Simulation summary

Task: estimate the HSE06 hybrid DFT result for rhombohedral lead cadmium tin selenide Pb$_2$CdSnSe$_4$ (R3m).
Answer: lattice parameter a 4.259 Å, c 41.54 Å, density ρ 7.339 g/cm3, mean distance to the closest neighbouring atom 2.977 Å and closest atom–atom distance 2.869 Å

Q: What does r2SCAN meta-GGA give for the point defect Al$_\text{Ga}$ (8-fold site) in tetragonal Ca$_2$Au$_4$AgGa$_3$ intermetallic (P$\bar{4}$m2) (doped with 8.33% aluminum)?
A: The lattice parameter a is 4.323 Å, the c is 11.06 Å, the average nearest-neighbor distance at the 8-coordinate dopant site is 2.858 Å and the volume change per atom is -0.071 %.

When CuInSe2 (I-42d) is measured, a = 5.78, c = 11.6 Å (chalcopyrite).
Task: estimate the r2SCAN meta-GGA result for chalcopyrite CuInSe2 (I-42d).
Answer: lattice parameter a 5.810 Å and c 11.66 Å

Task: estimate the r2SCAN meta-GGA result for tetragonal TiTa$_5$Pt$_2$ intermetallic (P$\bar{4}$m2).
Answer: lattice parameter a 5.154 Å, c 5.107 Å, density ρ 16.44 g/cm3, mean distance to the closest neighbouring atom 2.635 Å and mean interatomic distance between platinum and its 12 nearest neighbouring atoms 2.873 Å

Q: What does r²SCAN+D3(BJ) give for the point defect Nb$_\text{Hf}$ (site 1 of 3) in monoclinic hafnium vanadium sulfide Hf$_3$VS$_8$ (P2/m) (on 1 of 6 sublattice sites)?
A: The lattice parameter a is 6.103 Å, the b lattice parameter is 3.530 Å, the c is 11.57 Å, the average nearest-neighbor distance at the 6-coordinate dopant site is 2.478 Å and the volume change per atom is -2.041 %.

Q: What does r2SCAN meta-GGA give for a Sr-on-Cs substitution (SrCs) in Cl4 Cs2 I2 Pd1 (I4/mmm) (substituted fraction x = 1/8)?
A: The lattice parameter a is 8.097 Å, the c is 8.930 Å, the average nearest-neighbor distance at the 18-coordinate dopant site is 3.848 Å and the volume change per atom is -2.893 %.

Q: What does r2SCAN meta-GGA give for trigonal NiSiP$_2$ (P3m1)?
A: The lattice parameter a is 3.472 Å and the c is 6.393 Å.

Task: estimate the r2SCAN meta-GGA result for tetragonal Pt$_3$Ni$_4$Al$_7$ intermetallic (P4/mmm).
Answer: lattice parameter a 2.940 Å and c 20.87 Å

Task: estimate the r2SCAN meta-GGA result for orthorhombic Al$_3$PAsSb (C222$_1$).
Answer: lattice parameter a 5.784 Å, b lattice parameter 17.24 Å and c 5.771 Å

When NiO (R-3m) is measured, a = 4.18 Å (NaCl type, rhombohedrally distorted).
Task: estimate the DFT (PBEsol) result for rhombohedral nickel oxide NiO (R$\bar{3}$m).
Answer: lattice parameter a 2.923 Å and c 7.086 Å

Q: What does DFT (PBEsol) give for orthorhombic K$_4$Re$_2$OCl$_{10}$ (Fmmm) (remark: not the ground state)?
A: The lattice parameter a is 9.893 Å, the b lattice parameter is 9.918 Å and the c is 17.59 Å.

Q: What does r2SCAN meta-GGA give for the point defect Ni$_\text{Si}$ (site 3 of 3) in tetragonal lanthanum rhodium platinum silicide La$_2$RhPt$_3$Si$_4$ (P$\bar{4}$m2) (doped with 12.5% nickel)?
A: The lattice parameter a is 4.242 Å, the c is 10.01 Å, the average nearest-neighbor distance at the 5-coordinate dopant site is 2.555 Å and the volume change per atom is -0.158 %.

Task: estimate the HSE06 hybrid DFT result for monoclinic Cs$_2$MoO$_2$S$_2$ (C2/c).
Answer: lattice parameter a 12.34 Å, b lattice parameter 7.705 Å, c 10.68 Å, density ρ 3.573 g/cm3, mean distance to the closest neighbouring atom 2.268 Å and cell angle beta (conventional cell) 123.0 deg

Experimentally, Rb2NaNiF6 (Fm-3m) has a = 8.37 Å (powder).
Q: What does r2SCAN meta-GGA give for cubic rubidium sodium nickel fluoride Rb$_2$NaNiF$_6$ (Fm$\bar{3}$m) (remark: doubtful: the run may have ended in a false, metastable or unconverged electronic or spin state)?
A: The lattice parameter a is 8.368 Å, the density ρ is 4.155 g/cm3, the mean distance to the closest neighbouring atom is 2.159 Å and the closest atom–atom distance is 1.912 Å.

Q: What does r2SCAN meta-GGA give for the point defect S$_\text{As}$ (8-fold site) in tetragonal niobium rhodium arsenide Nb$_4$Rh$_5$As$_5$ (I$\bar{4}$) (on 1 of 15 sublattice sites)?
A: The lattice parameter a is 9.303 Å, the c is 5.951 Å, the average nearest-neighbor distance at the 8-coordinate dopant site is 2.755 Å and the volume change per atom is -0.306 %.

Task: estimate the r2SCAN meta-GGA result for MgRh2Si (Cmcm).
Answer: lattice parameter a 2.989 Å, b lattice parameter 10.96 Å and c 6.962 Å